* CoTiO3 (R-3): r2SCAN+U largest spin moment within a sphere 2.59 μB [experiment: ordered moment = 3.08 μB (for Co, at 1.5 K, by neutron diffraction, on a powder)]